[HSE06@PBE] InGa2P2As in Cm, (010) surface, 4.0 Å film: CBM depth below vacuum = 3.36 eV
[WC] LuN in Fm-3m, (001) surface, 14.3 Å film: computed E_gap = 0.00 eV; vs experimental value: bulk LuN (rock-salt, Fm-3m): band gap = 1.55 eV
[HSE06@PBE] Sb2Se3 (antimony(III) selenide) in Pnma, no. 62, two-dimensional (2D) nanosheet, 1 layer thick: CBM depth below vacuum = 4.12 eV; vs experimental value: Sb2Se3 (Pnma): electron affinity = 4.15 eV
[DFT (PBEsol)] 2H-aluminum nitride, neutral oxygen interstitial, calculated in a cell of 36 atoms: computed width of the largest electronic gap close to E_F = 3.799 eV, computed energy separation between the highest filled and lowest empty states = 3.799 eV; vs experimental value: undoped AlN (2H, P63mc): band gap = 6.05 eV (direct)
[DFT (PBE)] Hg3Zn2SeTe4 in Cm: computed energy separation between the highest filled and lowest empty states = 0.000 eV
[DFT (PBEsol)] HfTiO4 in I41/amd: computed E_gap = 3.57 eV; vs experimental value: HfTiO4 (orthorhombic, Pbcn): optical gap = 3.42 eV (nanostructure, nanocrystalline sputtered film, allowed indirect transition, optical transmission)
[DFT (LDA)] Zn5S3Se2 (11-20) surface in R3m, no. 160, 5.7 Å thick layer: ionization potential (IP) = 6.10 eV
[DFT (r2SCAN)] Cs3RbF4 in Pm-3m, no. 221, rubidium-site barium, substitution level 1/4: substitution energy = 0.41 eV
[DFT (r2SCAN)] TiO2(B) in C2/m, (001) surface, 6.3 Å film: ionization potential (IP) = 7.19 eV; vs experimental value: TiO2 (P42/mnm): ionisation energy = 7.57 eV (single crystal, (001) face, UPS work function plus XPS valence-band edge)
[DFT (LDA)] Ga4PN3 in P-43m, no. 215: mean atomic volume = 13.1 Å3/atom
[DFT (PBE)] CuPt-ordered InGaAs2 (11-20) surface, 6.2 Å thick layer: ionization potential (IP) = 4.85 eV
[PBE+D3(BJ)] TiMoS4 in P-6m2, no. 187, neutral titanium vacancy, calculated in a cell of 24 atoms (remark: doubtful: the cell, or its vacuum, may be too small for this result): average outward relaxation of the first-neighbor shell around the defect = 0.178 angstrom, max. displacement of host atoms = 1.663 angstrom